{"formula": "CaIn2PbI3Br3", "sg": "P1", "xc": "r²SCAN", "density [g/cm³]": 4.465, "mean distance to the nearest neighbour [Å]": 3.045, "lattice constant a [Å]": 7.891, "lattice constant b [Å]": 8.278, "lattice constant c [Å]": 8.348, "mean distance from Br to its 4 nearest neighbours [Å]": 3.192}
{"formula": "tetragonal La2Rh4FeNiB2", "sg": "I4/mmm, No. 139", "xc": "r²SCAN", "formation energy [eV per atom]": -0.52}
{"formula": "Ca4Au4Sb3As", "sg": "Imm2", "xc": "PET-OMat-S (machine-learned potential)", "formation energy [eV per atom]": -0.81}
{"formula": "Al2PNbO8", "sg": "Cmmm", "xc": "HSE", "theoretical band gap [eV]": 2.59}
{"formula": "tetragonal ScAu2NiB", "sg": "P4/mmm, No. 123", "xc": "r²SCAN", "volume [Å³ per atom]": 15.1}
{"formula": "trigonal Hf3S3Se2Te", "sg": "P3m1, No. 156", "case": "+0.75% equibiaxial strain in (0001)", "xc": "r²SCAN+D3(BJ)-ATM", "density of states within about 0.2 eV of the Fermi level [states/eV per atom]": 0.139, "energy relative to the unstrained cell [meV/atom]": 1.281, "mean in-plane stress, positive in tension [GPa]": 1.081}
{"formula": "rhombohedral SnCl3", "sg": "R-3, No. 148", "xc": "SCAN+rVV10", "formation energy [eV per atom]": -1.03}
{"formula": "CaRh2ZnSi", "sg": "I4mm", "case": "at 5 GPa", "xc": "GGA-PBEsol", "density of states within about 0.2 eV of the Fermi level [states/eV per atom]": 0.268}
{"formula": "AgCuCdSiSe4", "sg": "I-4", "case": "+2.4% uniaxial strain along [110]", "xc": "DD-r²SCANH", "theoretical band gap [eV]": 1.34}
{"formula": "Hf3Ta2NbC6", "sg": "P-3m1", "xc": "PET-OMAD-S (machine-learned potential)", "formation energy [eV per atom]": -0.90}
{"formula": "cubic Mg6NPSb2", "sg": "Fm-3m, No. 225", "xc": "HSE", "mean electron effective mass [electron masses]": 0.19}
{"formula": "Mg3N2", "sg": "P63/mmc", "case": "+1% biaxial strain in the (0001) plane", "observed": "unstrained Mg3N2 (Ia-3): band gap = 2.8 eV", "xc": "mBJ", "theoretical band gap [eV]": 2.59}
{"formula": "tetragonal CaMg2NP", "sg": "P4/mmm, No. 123", "xc": "N12-SX", "theoretical band gap [eV]": 1.01}
{"formula": "tetragonal ordered RuRh2In2.5Ga0.5", "sg": "I4mm, No. 107", "case": "[110] axis strained by +3%, remaining dimensions unchanged", "xc": "r²SCAN", "remark": "without LO-TO splitting", "highest zone-center phonon frequency [cm⁻¹]": 219}
{"formula": "tetragonal BaScGaTe4", "sg": "P-42m, No. 111", "case": "in the BaAlGaTe4 lattice", "xc": "HSE", "theoretical smallest direct gap [eV]": 2.450}
{"formula": "monoclinic FeNi2Te4", "sg": "C2/m, No. 12", "case": "under an applied pressure of 2.5 GPa", "xc": "PET-OMat-S (machine-learned potential)", "lowest optical phonon at the zone centre (negative if imaginary) [cm⁻¹]": 53.42}